* AgCo7O8 (space group R-3m): PW91 largest spin moment on one atom 2.387 μB
* rhodochrosite (MnCO3) (space group R-3c), (10-10) plane strained biaxially by -0.5%: SCAN largest spin moment on one atom 4.556 μB [experiment: unstrained MnCO3 (calcite, R-3c): ordered moment = 5 μB (for Mn)]
* ilmenite-type MnNiO3, (0001) plane strained biaxially by +0.8%: PBE+rVV10L+U largest spin moment on one atom 3.012 μB [experiment: unstrained MnNiO3 (R-3): ordered moment = 2.2 μB (for Mn, neutron diffraction)]
* CuZnSn2O6 (space group R3), pressure: 4 GPa: HSE06 hybrid DFT largest spin moment on one atom 0.697 μB
* Ge2VBiS5 (space group P3m1), pressure: 3 GPa: DFT-LDA largest spin moment on one atom 2.351 μB
* ordered K0.5Na0.5MnF3 (space group P21/m): r2SCAN meta-GGA largest spin moment on one atom 4.600 μB
* KNi2F5 (space group Imma): PBE+U largest spin moment on one atom 1.850 μB
* Ba2FeTaO6 (space group Fm-3m): optB88-vdW largest spin moment on one atom 3.950 μB
* Co20Al3C6 (space group Fm-3m): DFT (PBE) largest spin moment on one atom 1.130 μB
* NaCoNbO4 (space group P4322): PBE+U largest spin moment on one atom 2.710 μB
* LuGdO3 (space group P3m1): LDA (VWN) largest spin moment on one atom 6.876 μB
* Bi2FeAlO6 (space group R3), (0001) plane strained biaxially by +1.5%: SCAN largest spin moment on one atom 4.097 μB
* Cu4GaVO8 (space group I-4m2): HSEsol largest spin moment on one atom 0.710 μB
* HfVTi2O8 (space group Cmmm), in the unit cell of HfNbTi2O8: DFT (PBEsol) largest spin moment on one atom 0.884 μB
* FeBrCl (space group P4/nmm): optB86b-vdW largest spin moment on one atom 3.487 μB
* NiBr2 (space group R-3m), pressure: 3 GPa: rev-vdW-DF2 largest spin moment on one atom 1.331 μB [experiment: NiBr2 (R-3m) at ambient pressure: ordered moment = 2 μB (for Ni)]
* Sc7Hf4Co4 (space group Fm-3m): DFT (PBE) largest spin moment on one atom 1.090 μB
* LiFePO4 (space group I-4), AFM, alternating (001) planes: DFT (PBE) largest spin moment on one atom 3.508 μB, energy relative to the ferromagnetic start -7.08 meV per Fe atom [experiment: LiFePO4 (olivine, Pnma): ordered moment = 3.8 μB (for Fe, neutron diffraction)]
* Ca5MnAl4Ge5 (space group P3m1): DFT (PBE) largest spin moment on one atom 3.550 μB
* EuCuZn4 (space group Cmmm): PBE+U largest spin moment on one atom 6.740 μB
* Sr4V2BiO9 (space group Cm): PBE+U largest spin moment on one atom 1.240 μB
* Ruddlesden–Popper Sr3V2O7: DFT (PBE) largest spin moment on one atom 0.642 μB
* Sn2CoZnS4 (space group P4/mmm), in the unit cell of Pb2CoZnS4: DFT (PBEsol) (remark: doubtful) largest spin moment on one atom 1.411 μB
* CsLaCrO4 (space group P4/nmm): PBE+U largest spin moment on one atom 2.100 μB
* VSe2, two-dimensional (2D) nanosheet, -1% in-plane biaxial strain: HSE06 hybrid DFT largest spin moment on one atom 1.289 μB
* CsLiCoF4 (space group P4/mmm): r²SCAN+rVV10 largest spin moment on one atom 2.516 μB
* CoZn2O3 (space group Cmc21), AFM, alternating (001) planes: DFT (PBE) largest spin moment on one atom 2.405 μB, energy relative to the ferromagnetic start -20.36 meV per Co atom
* Eu3VB7 (space group Cmcm): PBE+U largest spin moment on one atom 6.650 μB
* CuFeZr2F11 (space group C2/m): r2SCAN meta-GGA largest spin moment on one atom 3.730 μB
* Mn5CuF12 (space group Cmmm): r2SCAN meta-GGA largest spin moment on one atom 4.620 μB
* FeVO4 (space group Cmcm), +2.25% shear, axes [001] and [010]: r2SCAN meta-GGA (remark: not the ground state) largest spin moment on one atom 4.128 μB, energy relative to the unstrained cell 1.291 meV/atom, shear stress 1.558 GPa [experiment: unstrained FeVO4 (P-1): ordered moment = 4.51 μB (for Fe, the largest of three sites, along the ellipse's major axis, at 2 K, by neutron diffraction)]
* spherocobaltite (CoCO3): DFT (PBEsol) largest spin moment on one atom 2.517 μB